[rVV10] ordered W0.75Mo0.25SeTe in Pm, +3.6% shear, axes [001] and [010]: energy relative to the unstrained cell = 1.438 meV/atom, shear stress = 0.500 GPa
[PBEsol+D3(BJ)] BiSbSTe2 in R3m (remark: doubtful: the gap is so narrow that the bands may be inverted): hole mass (harmonic mean over directions) = 0.071 m_e
[PET-OMat-S (machine-learned potential)] Ba2PbWO6 in I4/m (remark: without LO-TO splitting): highest zone-center phonon = 757 cm⁻¹
[PET-OMAD-S (machine-learned potential)] InGa4N3As2 in R3m (remark: without LO-TO splitting): highest zone-center phonon = 621 cm⁻¹
[r2SCAN] ZrSiC2 in Pm: volume = 12.6 Å³ per atom
[PBEsol] ordered Zr0.5Hf0.5GeSi in C2, -2.25% axial strain along [001] at fixed cross-section: density of states within about 0.2 eV of the Fermi level = 0.304 states/eV per atom, energy relative to the unstrained cell = 9.320 meV/atom, uniaxial stress, positive in tension = -7.931 GPa
[PET-OMAD-S (machine-learned potential)] HfVSiGe in Pmm2: formation energy = -0.33 eV per atom
[PBEsol] GaAlAsSb in Pmm2, on the lattice of GaAlPSb (remark: doubtful: the gap is so narrow that the bands may be inverted): electron effective mass = 0.12 electron masses
[PBE] AgAl3 in Cmmm, under uniaxial strain of +1.6% in the [010] direction: volume = 17.0 Å³ per atom
[PBE] Fe3Co2Ni in P-3m1: magnetic moment = 2.07 μB per atom
[PBE+D3] NaSb in P4/mmm, keeping the NaBi lattice: density of states within about 0.2 eV of the Fermi level = 0.378 states/eV per atom, mean Fermi velocity = 10.67 10⁵ m/s
[PBE] WMoO6 in P4/n, -0.75% uniaxial strain along [100] (remark: doubtful: the result may have an error that comes from the set-up or the analysis): electron effective mass = 0.25 electron masses
[PBE+U] Li2Ni3GaO6 in C2: formation energy = -1.68 eV per atom
[PBEsol] CsCl-type CuPd, (001) biaxial strain, ε = +2% (remark: doubtful): density of states within about 0.2 eV of the Fermi level = 0.726 states/eV per atom
[PET-MAD-S 1.6 (machine-learned potential)] InGa2N3 in Imm2, at 1 GPa: shear modulus (Hill average) = 87.26 GPa, Young's modulus (Hill average) = 224.4 GPa, Poisson's ratio (Hill average) = 0.286, longitudinal speed of sound in a polycrystal = 6.678 km/s, transverse speed of sound in a polycrystal = 3.658 km/s, elastic Debye temperature = 522.2 K
[PBEsol] ordered Sn0.5Ge2.5N4 in R-3m, (11-20) biaxial strain, ε = -0.8% (remark: doubtful): hole mass (harmonic mean over directions) = 0.823 m_e
[PET-OMat-S (machine-learned potential)] BaSb2 in P2_1/m: volume = 36.4 Å³ per atom
[PBE] Cd2HgS3 in Imm2, (001) biaxial strain, ε = -2.25%: lowest optical phonon at the zone centre (negative if imaginary) = 25.60 cm⁻¹
[PBE] ordered GaP0.25As0.25Sb0.5 in Pm, under uniaxial strain of -2.4% in the [100] direction: longest distance from P to its first shell of neighbours = 2.466 Å, mean transverse strain = 0.767 %
[SevenNet-0 (machine-learned potential)] ScAlN2 in P3m1, at 8 GPa: volume = 12.0 Å³ per atom
[r²SCAN+rVV10] TaGe in F-43m (remark: without LO-TO splitting): highest zone-center phonon = 246 cm⁻¹
[PET-OMAD-S (machine-learned potential)] rutile GeO2, under uniaxial strain of -3.6% in the [001] direction: volume = 9.3 Å³ per atom; vs expt.: unstrained GeO2 (P42/mnm): volume 9.22 Å³/atom (diffraction)
[PET-OMat-S (machine-learned potential)] SnW3O8 in R-3: volume = 12.3 Å³ per atom
[mBJ] MgO2 in R-3m, +3.6% shear, axes [1-100] and [0001]: theoretical smallest direct gap = 4.778 eV; vs expt.: MgO2 (Pa-3): optical gap 4.41 eV (nanostructure, UV-Vis absorption)
[PET-OMAD-S (machine-learned potential)] KLuAg8Sb4 in C2/m, at a pressure of 4.5 GPa: volume = 20.1 Å³ per atom
[GLLB-SC] PbGa2O4 in Cc, (001) biaxial strain, ε = +0.75% (remark: doubtful): hole mass (harmonic mean over directions) = 2.498 m_e
[LDA] TiAsCl in P3m1, (0001) biaxial strain, ε = +3%: energy relative to the unstrained cell = 13.28 meV/atom, mean in-plane stress, positive in tension = 3.643 GPa
[PBEsol] CaZrSi2 in Amm2: volume = 19.5 Å³ per atom
[rSCAN] beta-Si3N4 in P6_3/m: theoretical band gap = 4.92 eV; vs expt.: Si3N4 (amorphous): band gap 5.0 eV (298 K)
[PBE+D3(BJ)] Bi2Sb4Se2Te7 in Cm: lattice constant a = 22.13 Å, lattice constant b = 4.255 Å, lattice constant c = 10.20 Å, density = 6.971 g/cm³, mean distance to the nearest neighbour = 2.970 Å, β of the conventional cell = 103.9 °
[LDA] TiVCo2Si2 in Pmn21, +0.75% biaxial strain in the (001) plane: theoretical band gap = 0.00 eV
[PBE] LiAg2Cd in Fm-3m: theoretical band gap = 0.00 eV